Relaxed structures from a DFT study of Nb on Mg's site in MgF2 (P42/mnm)

They can include metastable forms and reference structures, such as a clean host or a free molecule. Learned potentials proposed many of the starting structures, and made any amorphous part.

A periodic cell (F52Mg25Nb, charge +1, net moment 2 μB), relaxed in HSE06 with forces of up to 0.22 eV/Å left:
78
Lattice="9.2388 0 -3.0447 0 4.6194 -9.1341 4.6194 9.2388 0" pbc="T T T"
F 10.167 8.307 -10.656
F 10.143 12.934 -10.655
F 8.327 5.53 -10.584
Mg 6.874 6.974 -10.645
F 8.342 10.106 -10.642
Mg 11.485 11.488 -10.614
F 12.442 12.467 -9.152
Nb 0.008 4.623 -9.131
Mg 4.626 4.625 -9.135
F 6.018 6.026 -9.14
F 10.641 6.022 -9.149
F 1.451 6.056 -9.136
F 7.84 7.817 -9.14
F 3.236 7.855 -9.137
Mg 9.251 9.192 -9.12
Mg 4.623 9.266 -9.143
F 10.619 10.615 -9.107
F 5.997 10.699 -9.138
F 7.804 12.486 -9.141
Mg 9.254 4.603 -9.017
F 12.953 10.177 -7.664
F 5.516 3.712 -7.62
F 3.708 5.538 -7.618
F 8.321 5.523 -7.577
Mg 6.925 6.931 -7.604
Mg 2.383 6.981 -7.573
F 5.537 8.347 -7.639
F 10.154 8.311 -7.598
F 8.336 10.119 -7.622
F 3.705 10.163 -7.624
Mg 6.984 11.517 -7.597
Mg 11.533 11.558 -7.611
F 0.939 3.685 -7.481
F 3.239 3.213 -6.085
F 7.816 3.224 -6.088
Mg 4.621 4.628 -6.094
Mg 9.22 4.603 -6.056
F 6.017 6.025 -6.091
F 10.623 5.994 -6.114
F 7.846 7.832 -6.087
F 3.239 7.863 -6.064
Mg 9.242 9.229 -6.085
Mg 4.643 9.255 -6.122
F 6.047 10.633 -6.09
F 10.624 10.645 -6.094
F 12.924 10.173 -4.697
Mg 2.33 2.3 -4.568
Mg 6.878 2.341 -4.581
F 5.527 3.738 -4.556
F 10.158 3.695 -4.555
F 3.709 5.547 -4.58
Mg 2.312 6.929 -4.567
Mg 6.938 6.926 -4.574
Mg 11.479 6.875 -4.606
F 5.542 8.335 -4.601
F 10.155 8.32 -4.56
F 8.346 10.146 -4.558
F 0.91 3.681 -4.514
F 8.326 5.51 -4.539
Mg 4.61 9.255 -3.161
F 3.243 3.242 -3.071
Mg 4.612 4.665 -3.058
F 1.421 1.39 -3.027
F 6.059 1.371 -3.037
F 7.865 3.159 -3.04
Mg 9.24 4.591 -3.035
F 6.023 6.04 -3.038
F 10.626 6.002 -3.041
F 3.222 7.836 -3.029
F 7.845 7.831 -3.038
F 12.411 7.801 -3.042
Mg 9.237 9.233 -3.043
Mg 2.377 2.369 -1.563
F 5.536 8.329 -1.594
F 3.72 0.923 -1.523
F 5.521 3.751 -1.537
F 3.696 5.55 -1.522
Mg 6.989 6.883 -1.533

A periodic cell (F52Mg25Nb, net moment 3 μB), relaxed in HSE06 with forces of up to 0.18 eV/Å left:
78
Lattice="9.2388 0 -3.0447 0 4.6194 -9.1341 4.6194 9.2388 0" pbc="T T T"
Mg 6.904 6.947 -10.639
F 10.158 8.323 -10.64
F 8.334 10.124 -10.645
Mg 11.501 11.506 -10.631
F 10.135 12.937 -10.637
F 8.284 5.568 -10.467
Mg 4.613 4.636 -9.131
F 5.988 6.05 -9.117
F 10.657 6.034 -9.126
F 1.542 6.124 -9.135
F 3.268 7.887 -9.135
F 7.82 7.857 -9.119
Mg 9.24 9.216 -9.123
Mg 4.64 9.278 -9.141
F 10.624 10.621 -9.114
F 6.025 10.679 -9.135
F 7.828 12.477 -9.134
F 12.444 12.452 -9.128
Mg 9.242 4.621 -9.046
F 12.957 10.165 -7.654
F 5.525 3.717 -7.621
F 3.724 5.542 -7.595
F 8.325 5.536 -7.568
Mg 6.926 6.937 -7.605
Mg 2.367 6.976 -7.589
F 10.151 8.322 -7.603
F 5.544 8.354 -7.622
F 8.336 10.139 -7.615
F 3.715 10.16 -7.611
Mg 6.968 11.54 -7.597
Mg 11.541 11.554 -7.611
F 0.964 3.674 -7.419
F 3.264 3.202 -6.074
F 7.812 3.242 -6.098
Mg 4.633 4.623 -6.089
Mg 9.232 4.606 -6.065
F 6.026 6.024 -6.088
F 10.633 6.001 -6.105
F 7.848 7.839 -6.089
F 3.241 7.862 -6.072
Mg 9.241 9.239 -6.088
Mg 4.642 9.256 -6.112
F 6.062 10.621 -6.079
F 10.61 10.66 -6.103
F 12.909 10.189 -4.757
Mg 2.333 2.309 -4.565
Mg 6.907 2.322 -4.58
F 5.538 3.724 -4.561
F 10.159 3.703 -4.566
F 3.723 5.54 -4.574
F 8.33 5.509 -4.555
Mg 2.318 6.931 -4.566
Mg 6.948 6.926 -4.572
Mg 11.507 6.886 -4.588
F 5.549 8.327 -4.609
F 10.15 8.321 -4.581
F 8.35 10.145 -4.556
F 0.917 3.698 -4.523
F 3.25 3.241 -3.063
Mg 4.634 4.647 -3.054
F 6.054 6.005 -3.058
F 3.217 7.829 -3.051
F 7.887 7.813 -3.06
Mg 4.632 9.242 -3.13
F 1.43 1.411 -3.049
F 6.046 1.385 -3.043
F 7.849 3.184 -3.041
Mg 9.234 4.585 -3.036
F 10.606 5.976 -3.043
F 12.332 7.738 -3.041
Mg 9.261 9.227 -3.046
F 5.59 8.294 -1.71
F 3.74 0.926 -1.54
Mg 2.372 2.356 -1.546
F 5.54 3.739 -1.532
F 3.716 5.54 -1.536
Mg 6.97 6.916 -1.538
Nb 0.009 0.004 -0.006

A periodic cell (F52Mg25Nb, charge -1, net moment 2 μB), relaxed in HSE06 with forces of up to 0.20 eV/Å left:
78
Lattice="9.2388 0 -3.0447 0 4.6194 -9.1341 4.6194 9.2388 0" pbc="T T T"
Mg 6.909 6.93 -10.646
F 10.152 8.321 -10.636
F 8.332 10.135 -10.646
Mg 11.494 11.508 -10.629
F 10.125 12.933 -10.632
F 8.268 5.541 -10.434
Nb 0.01 4.624 -9.135
Mg 4.604 4.638 -9.13
F 5.979 6.048 -9.112
F 10.649 6.037 -9.116
F 1.569 6.099 -9.137
F 3.259 7.887 -9.133
F 7.816 7.851 -9.116
Mg 9.225 9.221 -9.124
Mg 4.636 9.273 -9.146
F 6.038 10.648 -9.136
F 10.618 10.616 -9.109
F 12.44 12.441 -9.117
F 7.841 12.469 -9.129
Mg 9.233 4.62 -9.03
F 12.947 10.159 -7.665
F 5.525 3.719 -7.618
F 3.726 5.544 -7.584
F 8.318 5.533 -7.55
Mg 6.918 6.933 -7.606
Mg 2.357 6.97 -7.588
F 5.534 8.345 -7.619
F 10.144 8.324 -7.604
F 8.325 10.142 -7.609
F 3.707 10.159 -7.616
Mg 11.533 11.549 -7.608
Mg 6.946 11.552 -7.605
F 0.963 3.696 -7.387
F 3.263 3.198 -6.074
F 7.81 3.235 -6.098
Mg 4.632 4.617 -6.087
Mg 9.23 4.601 -6.056
F 6.023 6.02 -6.085
F 10.628 5.998 -6.107
F 7.84 7.838 -6.093
F 3.234 7.859 -6.071
Mg 9.231 9.24 -6.091
Mg 4.633 9.257 -6.122
F 6.052 10.622 -6.08
F 10.6 10.66 -6.104
F 12.899 10.162 -4.792
Mg 2.33 2.308 -4.57
Mg 6.916 2.305 -4.573
F 5.537 3.715 -4.569
F 10.156 3.698 -4.562
F 3.719 5.534 -4.574
F 8.329 5.512 -4.559
Mg 2.312 6.929 -4.567
Mg 6.945 6.925 -4.572
Mg 11.506 6.887 -4.59
F 5.545 8.324 -4.628
F 10.137 8.313 -4.594
F 8.338 10.138 -4.56
F 0.916 3.698 -4.513
F 1.423 1.417 -3.062
F 3.245 3.241 -3.068
Mg 4.638 4.637 -3.054
F 6.046 6.006 -3.062
F 3.214 7.82 -3.062
F 7.884 7.809 -3.067
Mg 4.63 9.238 -3.148
F 6.022 1.388 -3.049
F 7.825 3.209 -3.042
Mg 9.227 4.585 -3.032
F 10.603 5.971 -3.045
F 12.294 7.758 -3.041
Mg 9.258 9.22 -3.048
F 5.595 8.317 -1.744
F 3.738 0.924 -1.546
Mg 2.368 2.349 -1.549
F 5.531 3.723 -1.532
F 3.71 5.536 -1.542
Mg 6.954 6.928 -1.533

A periodic cell (F52Mg25Nb, charge -3, net moment 2 μB), relaxed in HSE06 with forces of up to 0.14 eV/Å left:
78
Lattice="9.2388 0 -3.0447 0 4.6194 -9.1341 4.6194 9.2388 0" pbc="T T T"
F 8.364 10.076 -10.657
Mg 11.611 11.56 -10.656
Mg 7 6.833 -10.621
F 10.341 8.465 -10.563
F 10.153 12.915 -10.624
F 7.86 5.177 -10.211
Mg 9.299 4.583 -9.158
Nb 0.398 5.068 -9.165
F 7.914 12.355 -9.15
Mg 4.532 4.687 -9.146
F 5.895 6.134 -9.051
F 3.292 7.842 -9.147
F 7.885 7.829 -9.082
Mg 4.65 9.171 -9.129
Mg 9.309 9.218 -9.135
F 6.103 10.528 -9.139
F 10.649 10.665 -9.116
F 12.604 12.257 -9.058
F 10.644 6.016 -8.925
F 5.563 3.715 -7.659
Mg 2.202 6.739 -7.715
F 8.357 5.529 -7.577
Mg 6.951 6.898 -7.6
F 5.594 8.333 -7.566
F 10.221 8.352 -7.585
F 3.775 10.131 -7.612
F 8.379 10.12 -7.616
F 12.947 10.061 -7.601
Mg 6.954 11.49 -7.638
Mg 11.588 11.523 -7.61
F 3.858 5.578 -7.512
F 5.555 12.78 -7.53
F 3.239 3.211 -6.161
F 7.829 3.299 -6.159
Mg 4.658 4.61 -6.106
Mg 9.308 4.659 -6.108
F 10.748 6.023 -6.101
F 3.284 7.802 -6.083
F 7.859 7.873 -6.106
Mg 4.641 9.216 -6.072
Mg 9.294 9.23 -6.098
F 6.107 10.571 -6.093
F 10.63 10.669 -6.129
F 6.12 5.96 -6.043
F 12.866 10.255 -4.807
F 5.316 3.541 -4.666
F 8.541 5.731 -4.653
Mg 2.41 2.343 -4.6
Mg 6.943 2.411 -4.599
F 0.972 3.711 -4.569
F 10.167 3.756 -4.642
Mg 7.014 6.914 -4.558
Mg 2.418 6.951 -4.556
F 5.567 8.263 -4.58
F 10.193 8.302 -4.6
F 8.433 10.146 -4.594
F 3.796 5.521 -4.547
Mg 11.615 6.878 -4.537
F 7.382 3.906 -3.502
F 6.082 10.575 -3.318
F 6.117 1.421 -3.096
F 6.045 6.017 -3.087
F 12.405 7.8 -3.054
Mg 9.361 9.217 -3.065
F 3.236 3.21 -3.037
Mg 9.236 4.402 -3.04
Mg 4.703 4.538 -3.046
F 10.66 5.964 -3.027
F 3.271 7.83 -3.029
F 7.894 7.84 -3.035
Mg 4.726 9.221 -2.992
F 8.657 2.353 -2.479
F 3.911 0.962 -1.651
F 5.494 8.06 -1.573
Mg 2.21 2.096 -1.464
F 5.614 3.669 -1.512
F 3.799 5.495 -1.535
Mg 6.981 6.854 -1.539

A periodic cell (F52Mg25Nb, charge -2, net moment 1 μB), relaxed in HSE06 with forces of up to 0.17 eV/Å left:
78
Lattice="9.2388 0 -3.0447 0 4.6194 -9.1341 4.6194 9.2388 0" pbc="T T T"
Mg 7.038 6.974 -10.71
Mg 11.598 11.534 -10.66
F 10.249 8.404 -10.576
F 8.385 10.136 -10.635
F 10.201 12.93 -10.644
F 8.169 5.379 -10.366
F 6.062 10.588 -9.15
Mg 9.311 4.56 -9.084
Mg 4.62 4.656 -9.148
Nb 0.274 5.015 -9.126
F 6.032 6.046 -9.121
F 3.22 7.831 -9.112
F 7.896 7.853 -9.132
Mg 4.597 9.185 -9.123
Mg 9.314 9.243 -9.12
F 10.673 10.659 -9.112
F 7.909 12.393 -9.136
F 12.535 12.369 -9.083
F 10.689 5.954 -8.961
Mg 2.179 6.726 -7.711
F 5.566 3.706 -7.641
F 3.825 5.545 -7.574
F 8.371 5.518 -7.579
Mg 6.965 6.902 -7.63
F 5.588 8.32 -7.603
F 10.223 8.334 -7.593
F 3.758 10.133 -7.598
F 8.379 10.121 -7.603
F 12.967 10.097 -7.645
Mg 6.959 11.493 -7.627
Mg 11.591 11.538 -7.591
F 5.557 12.831 -7.537
F 3.21 3.213 -6.133
F 7.842 3.292 -6.094
Mg 4.633 4.612 -6.112
Mg 9.312 4.644 -6.085
F 6.098 5.973 -6.074
F 10.709 6.029 -6.093
F 3.265 7.785 -6.102
F 7.888 7.836 -6.108
Mg 4.64 9.193 -6.105
Mg 9.314 9.222 -6.089
F 6.086 10.581 -6.085
F 10.662 10.652 -6.111
F 12.891 10.188 -4.848
F 5.358 3.543 -4.697
Mg 2.405 2.306 -4.563
F 10.179 3.738 -4.617
F 8.445 5.6 -4.593
Mg 2.413 6.921 -4.562
Mg 6.994 6.91 -4.57
F 5.572 8.279 -4.614
F 10.216 8.302 -4.579
F 8.423 10.129 -4.587
Mg 6.985 2.406 -4.54
F 0.953 3.662 -4.528
F 3.796 5.5 -4.537
Mg 11.618 6.875 -4.545
F 7.165 3.892 -3.179
F 6.09 10.559 -3.2
F 6.129 1.397 -3.068
F 5.998 6.099 -3.057
F 7.913 7.826 -3.059
Mg 4.692 9.201 -3.083
Mg 9.343 9.224 -3.058
F 3.253 3.177 -3.014
Mg 4.754 4.511 -3.038
Mg 9.198 4.453 -3.037
F 10.654 5.968 -3.035
F 3.293 7.799 -3.044
F 12.482 7.761 -3.047
F 8.707 2.38 -2.873
F 3.839 0.901 -1.6
F 5.609 8.273 -1.586
F 3.778 5.489 -1.545
Mg 6.988 6.897 -1.535
Mg 2.21 2.117 -1.425
F 5.498 3.616 -1.42

A periodic cell (F52Mg25Nb, charge -2, net moment 3 μB), relaxed in HSE06 with forces of up to 0.11 eV/Å left:
78
Lattice="9.2388 0 -3.0447 0 4.6194 -9.1341 4.6194 9.2388 0" pbc="T T T"
F 8.727 6.945 -11.522
Mg 11.608 11.542 -10.672
Mg 7.008 6.831 -10.615
F 10.366 8.487 -10.568
F 8.354 10.086 -10.648
F 10.166 12.909 -10.633
F 7.874 5.157 -10.202
Nb 0.355 5.073 -9.171
F 3.321 7.847 -9.153
Mg 9.26 4.549 -9.092
Mg 4.586 4.652 -9.148
F 10.629 6.007 -9.068
F 7.885 7.828 -9.079
Mg 4.68 9.204 -9.145
Mg 9.297 9.224 -9.133
F 6.079 10.597 -9.135
F 10.64 10.668 -9.12
F 12.62 12.228 -9.068
F 7.893 12.398 -9.149
F 5.892 6.132 -9.049
F 5.559 3.71 -7.652
Mg 2.264 6.843 -7.719
F 3.773 5.523 -7.553
F 8.368 5.528 -7.561
Mg 6.955 6.904 -7.599
F 10.209 8.33 -7.6
F 5.605 8.351 -7.583
F 3.766 10.119 -7.63
F 8.369 10.131 -7.611
F 12.945 10.056 -7.615
Mg 6.955 11.518 -7.619
Mg 11.576 11.515 -7.619
F 0.995 3.686 -7.536
F 7.816 3.289 -6.167
F 3.226 3.201 -6.122
Mg 4.635 4.61 -6.112
Mg 9.29 4.637 -6.078
F 6.09 5.968 -6.058
F 10.732 5.996 -6.117
F 3.281 7.777 -6.113
F 7.859 7.862 -6.102
Mg 4.637 9.216 -6.099
Mg 9.285 9.219 -6.1
F 6.07 10.606 -6.079
F 10.655 10.635 -6.119
F 8.35 1.067 -4.802
F 5.325 3.553 -4.663
Mg 2.389 2.309 -4.561
Mg 6.925 2.395 -4.615
F 10.149 3.693 -4.614
F 3.766 5.513 -4.56
F 8.527 5.702 -4.628
Mg 2.374 6.914 -4.589
Mg 7.008 6.91 -4.564
Mg 11.601 6.867 -4.554
F 5.571 8.277 -4.604
F 10.195 8.3 -4.602
F 8.417 10.139 -4.583
F 0.967 3.693 -4.533
F 7.412 3.834 -3.472
F 6.09 10.562 -3.17
F 6.131 1.401 -3.091
Mg 4.706 4.544 -3.054
F 6.045 6.021 -3.079
F 3.254 7.818 -3.051
F 12.43 7.788 -3.072
Mg 4.683 9.189 -3.069
Mg 9.355 9.209 -3.065
F 3.237 3.195 -3.005
Mg 9.223 4.434 -3.03
F 10.659 5.959 -3.046
F 7.898 7.836 -3.043
F 3.868 0.927 -1.623
F 5.549 8.181 -1.604
F 5.622 3.676 -1.517
F 3.796 5.496 -1.548
Mg 6.985 6.876 -1.543
Mg 2.293 2.173 -1.448

A periodic cell (F52Mg25Nb, charge +3), relaxed in DD-RSH-CAM with forces of up to 0.14 eV/Å left:
78
Lattice="9.2388 0 -3.0447 0 4.6194 -9.1341 4.6194 9.2388 0" pbc="T T T"
F 10.241 8.31 -10.663
F 8.394 9.991 -10.68
F 10.181 12.972 -10.624
F 8.162 5.383 -10.453
Mg 6.694 6.926 -10.49
Mg 11.528 11.536 -10.524
F 10.622 6.015 -9.169
Mg 4.614 4.578 -9.087
F 1.386 6.045 -9.118
F 7.828 7.741 -9.149
F 3.248 7.831 -9.127
Mg 9.282 9.124 -9.1
Mg 4.629 9.291 -9.113
F 10.626 10.613 -9.101
F 6.044 10.682 -9.124
F 7.853 12.402 -9.133
F 12.5 12.432 -9.085
F 5.956 6.01 -9.021
Mg 9.26 4.595 -8.91
F 0.75 4.002 -7.831
F 5.521 3.693 -7.571
F 3.685 5.505 -7.603
F 10.156 8.265 -7.582
F 5.539 8.363 -7.62
F 8.344 10.021 -7.621
F 3.722 10.198 -7.617
F 12.973 10.158 -7.636
Mg 7.069 11.433 -7.611
Mg 11.536 11.527 -7.589
F 8.316 5.48 -7.503
Mg 6.921 6.914 -7.527
Mg 2.477 7.01 -7.518
F 3.199 3.215 -6.115
Mg 4.607 4.637 -6.078
F 10.627 5.998 -6.071
Mg 9.223 9.162 -6.072
Mg 4.659 9.275 -6.116
F 10.571 10.608 -6.126
F 6.02 10.714 -6.126
F 7.806 3.142 -5.989
Mg 9.213 4.573 -5.992
F 6.019 6.013 -6.03
F 7.864 7.766 -6.026
F 3.263 7.859 -6.019
Mg 6.679 2.299 -4.656
F 12.78 10.012 -4.708
Mg 2.333 2.294 -4.57
F 3.689 5.53 -4.573
Mg 2.308 6.905 -4.556
Mg 11.519 6.923 -4.644
F 5.596 8.363 -4.604
F 0.917 3.679 -4.462
F 10.22 3.707 -4.498
F 5.528 3.775 -4.5
Mg 6.94 6.893 -4.526
F 10.186 8.35 -4.527
F 8.348 10.125 -4.543
F 8.355 5.428 -4.417
Mg 4.65 9.214 -3.204
F 3.266 3.236 -3.087
Nb 9.008 0.445 -3.014
F 1.412 1.393 -2.972
F 6.05 1.423 -3.005
F 8.322 2.298 -3.007
Mg 4.576 4.721 -3.037
Mg 9.511 4.732 -3.007
F 5.992 6.102 -2.966
F 10.775 6.154 -3.013
F 3.276 7.804 -3.037
F 7.833 7.798 -2.968
F 12.47 8.162 -3.016
Mg 9.205 9.201 -3.016
Mg 2.462 2.392 -1.589
F 3.74 0.911 -1.492
F 5.523 3.781 -1.54
F 3.702 5.579 -1.478
Mg 7.071 6.779 -1.489
F 5.361 8.625 -1.251

A periodic cell (F52Mg25Nb, charge +2, net moment 1 μB), relaxed in DD-RSH-CAM with forces of up to 0.14 eV/Å left:
78
Lattice="9.2388 0 -3.0447 0 4.6194 -9.1341 4.6194 9.2388 0" pbc="T T T"
F 10.183 8.295 -10.667
F 10.154 12.936 -10.662
F 8.356 5.496 -10.641
Mg 6.841 7.009 -10.642
F 8.378 10.083 -10.641
Mg 11.455 11.46 -10.57
F 6.031 6.031 -9.152
F 10.644 6.013 -9.172
F 7.843 7.793 -9.151
F 12.45 12.46 -9.162
Mg 4.64 4.625 -9.138
F 1.367 5.97 -9.143
F 3.203 7.82 -9.147
Mg 9.266 9.162 -9.114
Mg 4.61 9.266 -9.149
F 10.629 10.604 -9.081
F 6.008 10.712 -9.146
F 7.802 12.471 -9.15
Mg 9.243 4.612 -8.976
F 5.522 8.358 -7.654
F 12.97 10.174 -7.662
F 0.895 3.733 -7.598
F 5.517 3.716 -7.618
F 3.698 5.537 -7.641
F 8.317 5.503 -7.564
Mg 6.925 6.933 -7.601
F 10.162 8.296 -7.595
F 8.366 10.088 -7.62
F 3.7 10.169 -7.638
Mg 7.038 11.469 -7.614
Mg 11.536 11.551 -7.592
Mg 2.419 7.008 -7.543
F 3.214 3.221 -6.121
F 7.827 3.187 -6.06
Mg 4.613 4.643 -6.105
F 6.019 6.035 -6.097
F 10.629 5.983 -6.133
F 7.853 7.817 -6.088
F 3.243 7.869 -6.052
Mg 9.259 9.209 -6.08
Mg 4.652 9.267 -6.136
F 10.658 10.631 -6.064
F 6.044 10.665 -6.125
Mg 9.219 4.586 -6.05
Mg 2.336 2.301 -4.593
Mg 6.834 2.382 -4.571
F 5.506 3.764 -4.564
F 3.709 5.556 -4.59
Mg 11.452 6.845 -4.642
Mg 2.316 6.926 -4.57
Mg 6.947 6.919 -4.583
F 5.555 8.349 -4.621
F 8.355 10.136 -4.567
F 12.978 10.119 -4.586
F 0.901 3.678 -4.523
F 10.171 3.683 -4.547
F 8.35 5.494 -4.532
F 10.174 8.315 -4.544
Mg 4.629 9.24 -3.209
F 3.242 3.248 -3.104
Mg 4.605 4.69 -3.071
F 1.421 1.392 -3.022
F 6.07 1.382 -3.035
F 7.863 3.141 -3.038
Mg 9.261 4.586 -3.037
F 10.669 6.033 -3.038
F 6.027 6.06 -3.034
F 3.228 7.839 -3.013
F 7.841 7.821 -3.033
F 12.505 7.881 -3.042
Mg 9.232 9.228 -3.046
Mg 2.416 2.392 -1.614
F 3.717 0.916 -1.523
F 5.493 3.77 -1.544
F 3.688 5.557 -1.518
Mg 7.029 6.845 -1.543
F 5.515 8.358 -1.543
Nb 4.628 9.236 -0.002

A periodic cell (F52Mg25Nb, charge +1, net moment 2 μB), relaxed in DD-RSH-CAM:
78
Lattice="9.2388 0 -3.0447 0 4.6194 -9.1341 4.6194 9.2388 0" pbc="T T T"
F 10.161 8.315 -10.654
F 10.138 12.942 -10.653
F 8.323 5.532 -10.574
Mg 6.875 6.976 -10.638
F 8.35 10.106 -10.644
Mg 11.487 11.492 -10.615
Nb 0.004 4.618 -9.131
Mg 4.625 4.628 -9.134
F 6.016 6.039 -9.135
F 10.651 6.026 -9.146
F 1.449 6.057 -9.137
F 3.227 7.848 -9.139
F 7.827 7.825 -9.134
Mg 9.25 9.196 -9.12
Mg 4.62 9.264 -9.141
F 10.628 10.624 -9.109
F 6.009 10.697 -9.139
F 7.801 12.474 -9.14
F 12.44 12.454 -9.146
Mg 9.246 4.611 -9.023
F 12.959 10.162 -7.653
F 5.512 3.719 -7.619
F 3.711 5.534 -7.618
F 8.328 5.517 -7.576
Mg 6.924 6.934 -7.603
Mg 2.378 6.982 -7.576
F 10.149 8.316 -7.601
F 5.526 8.354 -7.634
F 8.347 10.118 -7.618
F 3.708 10.157 -7.623
Mg 6.988 11.509 -7.596
Mg 11.534 11.555 -7.607
F 0.927 3.695 -7.51
F 3.23 3.208 -6.09
F 7.815 3.216 -6.085
Mg 4.618 4.631 -6.094
Mg 9.224 4.603 -6.059
F 6.023 6.03 -6.092
F 10.632 6.003 -6.108
F 7.84 7.827 -6.087
F 3.23 7.854 -6.07
Mg 9.245 9.226 -6.084
Mg 4.639 9.255 -6.119
F 6.048 10.642 -6.093
F 10.634 10.649 -6.088
F 12.936 10.161 -4.667
Mg 2.329 2.303 -4.571
Mg 6.875 2.349 -4.582
F 5.516 3.74 -4.561
F 10.155 3.7 -4.555
F 3.714 5.541 -4.577
Mg 2.312 6.929 -4.567
Mg 6.939 6.924 -4.575
Mg 11.485 6.875 -4.602
F 5.535 8.34 -4.602
F 10.153 8.324 -4.56
F 8.351 10.139 -4.56
F 0.904 3.696 -4.525
F 8.337 5.503 -4.544
Mg 4.618 9.247 -3.156
F 3.235 3.233 -3.069
Mg 4.612 4.661 -3.058
F 1.423 1.403 -3.033
F 6.062 1.383 -3.038
F 7.853 3.16 -3.04
Mg 9.244 4.593 -3.037
F 6.036 6.033 -3.044
F 10.636 6.009 -3.039
F 3.212 7.832 -3.031
F 7.847 7.819 -3.043
F 12.414 7.801 -3.041
Mg 9.238 9.23 -3.044
Mg 2.376 2.366 -1.563
F 5.539 8.325 -1.604
F 3.725 0.916 -1.526
F 5.512 3.751 -1.534
F 3.702 5.542 -1.524
Mg 6.988 6.882 -1.54

A periodic cell (F52Mg25Nb, net moment 3 μB), relaxed in DD-RSH-CAM with forces of up to 0.35 eV/Å left:
78
Lattice="9.2388 0 -3.0447 0 4.6194 -9.1341 4.6194 9.2388 0" pbc="T T T"
Mg 6.906 6.947 -10.633
F 10.152 8.331 -10.642
F 8.338 10.12 -10.646
Mg 11.504 11.508 -10.637
F 10.128 12.943 -10.64
F 8.289 5.567 -10.471
Nb 0.006 4.619 -9.12
Mg 4.617 4.635 -9.131
Mg 9.242 4.621 -9.054
F 10.665 6.043 -9.125
F 1.543 6.13 -9.136
F 5.995 6.055 -9.116
F 3.267 7.886 -9.134
F 7.816 7.854 -9.117
Mg 9.24 9.219 -9.123
Mg 4.641 9.275 -9.14
F 10.631 10.628 -9.121
F 6.031 10.684 -9.135
F 12.437 12.442 -9.127
F 7.82 12.471 -9.134
F 12.964 10.154 -7.651
F 5.518 3.722 -7.619
F 3.731 5.536 -7.597
F 8.335 5.527 -7.572
Mg 6.928 6.936 -7.605
Mg 2.366 6.975 -7.594
F 10.146 8.329 -7.605
F 5.539 8.36 -7.619
F 8.341 10.135 -7.614
F 3.721 10.151 -7.611
Mg 6.968 11.539 -7.591
Mg 11.541 11.551 -7.613
F 0.961 3.676 -7.424
F 3.259 3.198 -6.072
F 7.809 3.235 -6.101
Mg 4.633 4.625 -6.089
Mg 9.232 4.608 -6.067
F 6.033 6.029 -6.089
F 10.64 6.009 -6.1
F 7.841 7.833 -6.089
F 3.234 7.854 -6.077
Mg 9.241 9.239 -6.088
Mg 4.642 9.255 -6.111
F 6.066 10.626 -6.076
F 10.617 10.664 -6.105
F 12.915 10.185 -4.752
Mg 2.332 2.312 -4.564
Mg 6.907 2.323 -4.586
F 5.533 3.728 -4.563
F 10.152 3.711 -4.566
F 3.729 5.534 -4.572
F 8.335 5.502 -4.558
Mg 2.318 6.931 -4.566
Mg 6.946 6.927 -4.573
Mg 11.507 6.886 -4.583
F 5.54 8.335 -4.606
F 10.143 8.326 -4.58
F 8.355 10.141 -4.557
F 0.909 3.709 -4.527
F 3.243 3.235 -3.057
Mg 4.635 4.644 -3.054
F 6.058 6.009 -3.06
F 3.209 7.82 -3.051
F 7.878 7.809 -3.061
Mg 4.631 9.242 -3.127
F 1.437 1.42 -3.049
F 6.054 1.392 -3.043
F 7.843 3.178 -3.042
Mg 9.233 4.588 -3.036
F 10.607 5.977 -3.042
F 12.332 7.733 -3.043
Mg 9.258 9.228 -3.047
F 5.583 8.299 -1.705
F 3.746 0.919 -1.537
Mg 2.372 2.357 -1.54
F 5.536 3.743 -1.531
F 3.722 5.532 -1.536
Mg 6.968 6.916 -1.544

A periodic cell (F52Mg25Nb, charge -1, net moment 2 μB), relaxed in DD-RSH-CAM:
78
Lattice="9.2388 0 -3.0447 0 4.6194 -9.1341 4.6194 9.2388 0" pbc="T T T"
Mg 6.937 6.906 -10.654
F 10.138 8.344 -10.623
F 8.333 10.146 -10.649
Mg 11.505 11.514 -10.634
F 10.132 12.951 -10.64
F 8.271 5.573 -10.311
Mg 4.646 9.264 -9.152
Mg 4.607 4.633 -9.129
F 5.973 6.058 -9.106
F 10.671 6.053 -9.095
F 1.569 6.16 -9.132
F 3.269 7.892 -9.135
F 7.794 7.874 -9.106
Mg 9.206 9.243 -9.121
F 6.074 10.599 -9.137
F 10.615 10.633 -9.118
F 7.887 12.429 -9.13
F 12.417 12.427 -9.096
Mg 9.234 4.619 -9.008
F 12.95 10.146 -7.694
F 5.522 3.73 -7.616
F 3.731 5.535 -7.583
Mg 6.919 6.932 -7.61
Mg 2.346 6.97 -7.591
F 5.524 8.339 -7.617
F 10.13 8.338 -7.609
F 3.714 10.141 -7.617
F 8.326 10.147 -7.6
Mg 11.531 11.546 -7.6
Mg 6.919 11.578 -7.615
F 8.326 5.534 -7.527
F 0.969 3.676 -7.267
F 3.269 3.189 -6.068
F 7.797 3.245 -6.098
Mg 4.635 4.612 -6.085
F 6.03 6.025 -6.085
F 10.633 6.008 -6.096
F 3.23 7.85 -6.083
F 7.833 7.833 -6.093
Mg 9.228 9.245 -6.093
Mg 4.637 9.252 -6.131
F 6.066 10.612 -6.08
F 10.594 10.669 -6.111
Mg 9.226 4.605 -6.047
F 12.894 10.181 -4.912
F 5.537 8.323 -4.651
Mg 2.332 2.311 -4.578
Mg 6.943 2.279 -4.563
F 5.537 3.71 -4.578
F 10.15 3.717 -4.561
F 3.733 5.519 -4.569
F 8.34 5.518 -4.561
Mg 2.312 6.929 -4.567
Mg 6.944 6.925 -4.569
Mg 11.517 6.888 -4.588
F 10.133 8.323 -4.595
F 8.341 10.127 -4.563
F 0.913 3.711 -4.485
Mg 4.629 9.238 -3.17
F 1.446 1.43 -3.081
F 3.248 3.224 -3.06
Mg 4.657 4.615 -3.057
F 6.069 5.983 -3.072
F 3.192 7.804 -3.083
F 7.89 7.8 -3.072
F 5.974 1.43 -3.048
F 7.788 3.259 -3.041
Mg 9.217 4.594 -3.026
F 10.595 5.967 -3.043
F 12.295 7.696 -3.046
Mg 9.256 9.224 -3.049
F 5.591 8.283 -1.866
F 3.725 5.514 -1.555
F 3.732 0.906 -1.539
Mg 2.358 2.344 -1.543
F 5.53 3.712 -1.529
Mg 6.926 6.951 -1.524
Nb 0.001 0.001 0
